crystal & symmetry & system & theory & result & measured \\
\hline
orthorhombic Bi$_{2}$CuKS$_{4}$ & Cmc2$_{1}$ & - & HSE06 & calculated direct band gap 1.50 eV & - \\
orthorhombic lithium borohydride monoammoniate & Pnma & - & HSE06 & calculated direct band gap 7.38 eV & - \\
tetragonal silver aluminium telluride & I$\bar{4}$2d & - & HSE06+D3 & calculated direct band gap 2.31 eV; calculated energy gap including spin-orbit interaction 2.11 eV; mass density 5.54 g cm⁻³; formation energy ΔE$_{cp}$ relative to the most competing phases -28 meV atom⁻¹ & band gap = 2.35 eV (chalcopyrite), band gap = 2.35 eV \\
BeCdGe2P4 & I-4 & - & HSE06 & calculated direct band gap 2.01 eV & - \\
tetragonal thallium gallium diselenide & I4/mcm & - & HSE06 & calculated direct band gap 0.93 eV & - \\
Th2AsON & P3m1 & - & HSE06 & calculated direct band gap 1.72 eV & - \\
rhombohedral Al$_{6}$Na$_{8}$O$_{25}$Si$_{6}$ & R3 & - & HSE06 & calculated direct band gap 3.23 eV; mass density 2.18 g cm⁻³; formation energy ΔE$_{cp}$ relative to the most competing phases 48 meV atom⁻¹ & - \\
monoclinic N$_{2}$SiSr & P2$_{1}$/c & - & HSE06 & calculated direct band gap 4.22 eV & optical gap = 4.2 eV (roughly, at an unstated temperature) \\
chalcopyrite lithium indium telluride & I$\bar{4}$2d & - & HSE06 & calculated direct band gap 2.29 eV; mass density 4.72 g cm⁻³; formation energy ΔE$_{cp}$ relative to the most competing phases -44 meV atom⁻¹ & band gap = 1.5 eV (tetragonal, direct), density = 4.87 g/cm³ (tetragonal) \\
cubic strontium magnesium molybdate & Fm$\bar{3}$m & spin polarization neglected & r²SCAN & calculated direct band gap 2.49 eV & Sr2MgMoO6 (I4/m): band gap = 2.7 eV (powder, diffuse reflectance) \\
monoclinic GeMg$_{3}$N$_{4}$Sr & Cm & - & HSE06 & calculated direct band gap 2.45 eV & - \\
Zn2As2O7 & Fd-3m & - & HSE06 & calculated direct band gap 2.99 eV; mass density 6.17 g cm⁻³; formation energy ΔE$_{cp}$ relative to the most competing phases 123 meV atom⁻¹ & - \\
rhombohedral Cu$_{2}$Hg$_{3}$P$_{10}$ & R3m & - & r²SCAN & calculated direct band gap 1.14 eV & - \\
tetragonal Li$_{4}$O$_{5}$W & I4 & - & HSE06 & calculated direct band gap 4.91 eV & Li4O5W (P-1): band gap = 4.12 eV (powder, UV-Vis diffuse reflectance) \\
orthorhombic CaNa$_{4}$O$_{6}$U & Fdd2 & - & r²SCAN & calculated direct band gap 2.57 eV & - \\
PbAlO(BO3) & Pnma & - & r2SCANh & calculated direct band gap 4.21 eV; mass density 6.36 g cm⁻³; formation energy ΔE$_{cp}$ relative to the most competing phases -28 meV atom⁻¹ & - \\